compound; space group; system; functional; remark; result; observed
tetragonal MnFePt₆; No. 123; -; PET-OMat-S (machine-learned potential); without LO-TO splitting; maximum zone-center phonon frequency (no LO-TO splitting) 199 cm-1; -
Pb2SSe; C2/m; +3% biaxial strain in the (001) plane; DFT-PBE; doubtful: the gap is so narrow that the bands may be crossed or inverted; theoretical smallest direct gap 0.344 eV; unstrained PbS0.5Se0.5 (alloy, Fm-3m): band gap 0.33 eV (300 K)
Ta6C5; C2/m; -; PET-OMat-S (machine-learned potential); -; softest optical mode frequency at q = 0 (negative if unstable) 125.5 cm-1; -
LaIr3B2; P6/mmm; -; DFT-PBEsol; -; V/N 14 Å³ per atom; volume 13.82 Å³/atom (diffraction)